formula & symmetry & case & functional & remark & result & observed \\
\hline
BaAgIn4 & #63 & H interstitial defect (H_i) & r²SCAN & - & H–host binding energy for a single guest atom -0.26 eV; relaxation volume of one H interstitial 9.7 Å3; change in total magnetization of the cell upon insertion of one H atom 0.00 μB & - \\
Sr3ScAlN4 & #52 & neutral N-site vacancy (V_N) & r2SCAN+rVV10 & - & change in net spin moment caused by a single vacancy 1 μB & - \\
In(SeO4)(OH) & #14 & - & HSE06+D3 & - & calculated VBM–CBM gap 4.64 eV & - \\
Ba6Ca4V6O25 & P-3 & (01-12) surface & r²SCAN & - & surface energy σ 0.74 J/m^2 & - \\
K2Hf3Pd9As3P4 & #174 & - & r2SCAN+rVV10 & - & density ρ 9.01 g/cm3; total density of states (TDOS) at EF 0.397 per eV per atom & - \\
strontium carbide & #152 & - & r²SCAN & - & mean atomic volume 19.2 A^3/atom & SrC2 (I4/mmm): volume 19.09 Å³/atom (diffraction) \\
WReBe3Si(0001) slab & #186 & - & r²SCAN & - & surface energy σ 1.83 J/m^2 & - \\
CaPdF4 & #140 & - & r²SCAN & - & net magnetization 0.00 μ_B/atom & - \\
Cs3Li2CuTe3 & #67 & - & HSE & - & calculated direct band gap 2.99 eV; calculated band gap with SOC 2.66 eV & - \\
aluminum sulfide(20-1) slab & #12 & - & r²SCAN & - & surface energy σ 0.17 J/m^2 & - \\
Ti2TaN3 & #12 & H interstitial defect (H_i) & r²SCAN & - & H–host binding energy for a single guest atom -2.04 eV; relaxation volume of one H interstitial 3.1 Å3; change in total magnetization of the cell upon insertion of one H atom 0.00 μB & - \\
Mg2ZrV2O6 & #62 & - & r2SCAN+U & - & density ρ 4.73 g/cm3; E_compound − E_competing phases 66 meV/atom & - \\
CaMgAl2Te2S3 & P3m1 & Be on Al's site & r2SCAN+rVV10, against HSE06's band edges & - & energy of the defect's acceptor level (E_VBM = 0) 0.62 eV; distance of the deepest charge transition level from the closer band edge 0.62 eV; acceptor-related emission peak energy 2.04 eV; classical capture barrier height in the configuration coordinate diagram 2.94 eV & - \\
Li4SrMg4 & I4/mmm & - & r²SCAN & - & density ρ 1.59 g/cm3; E_compound − E_competing phases 75 meV/atom; cohesive energy Ec 1.65 eV/atom; total density of states (TDOS) at EF 0.51 per eV per atom & - \\
LiAuAl & F-43m & (311) surface & r²SCAN & - & surface energy σ 0.65 J/m^2 & - \\
Na2HfGeO5 & #19 & - & r2SCAN+rVV10 & - & enthalpy of formation -2.60 eV/atom & - \\
Bi10MnTe7 & P3m1 & - & r2SCAN+rVV10 & - & density ρ 8.28 g/cm3; E_compound − E_competing phases 17 meV/atom; cohesive energy Ec 2.78 eV/atom; total density of states (TDOS) at EF 0.03 per eV per atom & - \\
KNaAg2Zn2Si2O8 & #1 & - & r²SCAN & - & mean atomic volume 13.2 A^3/atom & - \\
Zr2N & I41/amd & - & GGA-PBEsol & - & mean atomic volume 16.0 A^3/atom & - \\
Cu7Si2 & #63 & - & r²SCAN & - & enthalpy of formation -0.04 eV/atom & - \\
Na2Ba3O4 & #164 & - & r2SCAN+rVV10 & - & bulk modulus 70 GPa & - \\
Ga16CON14 & #115 & - & r2SCANh & - & calculated band gap with SOC 2.22 eV; density ρ 6.10 g/cm3; E_compound − E_competing phases 47 meV/atom & - \\
SrAl2Si4S12 & P4/mcc & - & HSE & - & calculated VBM–CBM gap 4.03 eV & - \\
BaNi3Co2O10 & #63 & spin-restricted & r2SCAN+U+rVV10 & - & enthalpy of formation -1.23 eV/atom & - \\
GaTi2VO8(010) slab & #7 & - & HSE06, with the vacuum from r2SCAN+rVV10 & - & E_vac − E_CBM (HSE06, most stable face) 6.29 eV & - \\
Ag37Bi2 & P-3 & - & r²SCAN & - & mean atomic volume 18.1 A^3/atom & - \\
Bi2OS2 & #129 & temperature: 300, carriers: electrons, doping: 19 & strained cells' stresses (r2SCAN+D4) & - & P-wave modulus M as provided to AMSET 110 GPa & - \\
CsMo6O16F5 & #5 & - & HSE06+D3 & - & mean atomic volume 15.3 A^3/atom & - \\
Dy2NiSn6 & #65 & H interstitial defect (H_i) & r²SCAN & 4f moments left out & H–host binding energy for a single guest atom -0.34 eV; relaxation volume of one H interstitial 2.4 Å3; change in total magnetization of the cell upon insertion of one H atom 0.00 μB & - \\
TmAu3 & #139 & - & r²SCAN & - & modulus of rigidity (G) 29 GPa; Young's modulus 80 GPa & - \\
La3TaSe3S4 & P63 & - & r²SCAN & - & net magnetization 0.00 μ_B/atom & - \\
BaAc9ON8H & #123 & - & r2SCAN+rVV10 & - & mean atomic volume 20.8 A^3/atom & - \\